Computed values

Experiment gives C14H20N2NiO8S2 (P-1) a volume of 9.72 Å³/atom (296 K, diffraction).
Task: estimate the r2SCAN+rVV10 result for C14H20N2NiO8S2 in P-1.
Answer: volume 9.1 Å³ per atom

Q: What does r2SCAN meta-GGA give for Li2 S6 Ti1 V2 in C2/m, no. 12?
A: The volume is 17.2 Å³ per atom.

Q: What does r2SCAN meta-GGA give for NbMnFeGe in F-43m?
A: The volume is 13.7 Å³ per atom.

Q: What does r2SCAN+U give for Sr10Cu5W4MoO30 in I4/m?
A: The volume is 12.4 Å³ per atom.